ScGaN2 in R-3m by GGA-PBEsol → volume 10.4 Å³/atom
ordered PtSn₀.₅Si₀.₅ in Pmc2₁ by PET-OMAD-S (machine-learned potential) → volume 17.4 Å³/atom
LiSbO3 in R-3 by r²SCAN+D4 → volume 11.1 Å³/atom; vs expt.: LiSbO3 (Pnna): volume 10.78 Å³/atom (diffraction)
intermetallic MnFePd₃Ni₃ in P4̄m2 by GGA-PBE → volume 13.1 Å³/atom
ordered Sn₀.₅Ge₀.₂₅Si₀.₂₅O₂ in P2/m, +1.5% biaxial strain in the (001) plane by rigid-ion Morse (force field) → volume 10.5 Å³/atom
Na₂InClBr₂ in P3m1 by GGA-PBE → volume 29.2 Å³/atom
intermetallic NaPb₃ in P4/mmm, -0.75% biaxial strain in the (110) plane by r²SCAN → volume 29.1 Å³/atom; vs expt.: unstrained NaPb3 (Pm-3m): volume 28.93 Å³/atom (diffraction)
α-Ti in P63/mmc, +1.6% biaxial strain in the (0001) plane by GFN1-xTB (tight binding) → volume 18.6 Å³/atom; vs expt.: unstrained Ti (P63/mmc): volume 17.66 Å³/atom (diffraction)
SnGe4Te5 in Cm by LDA → volume 27.0 Å³/atom
Zr₅CP₄ in R3̄m, at 6 GPa by GGA-PBEsol → volume 16.3 Å³/atom
intermetallic PtPd₅ in Pmmm by GGA-PBE → volume 15.3 Å³/atom
YFeO₃ (yttrium iron oxide) in Pm3̄m by PET-OMat-S (machine-learned potential) → volume 11.6 Å³/atom; vs expt.: YFeO3 (Pnma): volume 11.19 Å³/atom (diffraction)
ordered MoS₁.₅Se₀.₅ in C2/m, +1.6% biaxial strain in the (100) plane by PET-MAD-S 1.6+D3(BJ) (machine-learned potential) → volume 19.1 Å³/atom
TiWO₅ (titanium tungsten oxide) in Amm2, -3.6% biaxial strain in the (001) plane by GGA-PBEsol → volume 12.4 Å³/atom
SrPbRu₂O₆ (strontium lead ruthenium oxide) in P4/mmm by SevenNet-0 (machine-learned potential) → volume 12.7 Å³/atom
PdNi3Ge2Si2 in Pm, +1% biaxial strain in the (001) plane by PET-MAD-S 1.6 (machine-learned potential) → volume 13.4 Å³/atom
Al₂B₂N₃P in Pmm2 by rev-vdW-DF2 → volume 11.8 Å³/atom
LiZnN (lithium zinc nitride) in P4̄3m by PET-MAD-S 1.6 (machine-learned potential) → volume 10.0 Å³/atom; vs expt.: LiZnN (F-43m): volume 9.67 Å³/atom (diffraction)
ordered TaSi₀.₇₅Ge₀.₂₅ in Pmmm, at 10 GPa by GGA-PBEsol → volume 14.9 Å³/atom
ordered Sc₀.₅In₀.₅N in R3̄m by PET-MAD-S 1.6+D3(BJ) (machine-learned potential) → volume 11.8 Å³/atom
GeSi2O6 in C2 by PET-MAD-S 1.6 (machine-learned potential) → volume 13.0 Å³/atom
Fe4CoNi2 in R-3m by GGA-PBE → volume 11.6 Å³/atom
rutile NbO₂ in P4₂/mnm by revPBE → volume 12.1 Å³/atom; vs expt.: NbO2 (I41/a): volume 11.71 Å³/atom (diffraction)
Pb₅Ge₃O₈ in Cm, -3% biaxial strain in the (010) plane by rev-vdW-DF2 → volume 16.9 Å³/atom